Calculated properties

HgCu<sub>2</sub>SiSeS<sub>2</sub>Te in No. 8, +3% strain along the [001] axis, no transverse cell relaxation; r2SCAN+D3(BJ)+SOC; electron effective mass 0.14 m0
TiS<sub>2</sub> in No. 166, external pressure of 2 GPa; BEEF-vdW; average volume per atom 21 Å³ per atom; vs experiment: TiS2 (C2/m) at ambient pressure: volume 39.12 Å³/atom (diffraction)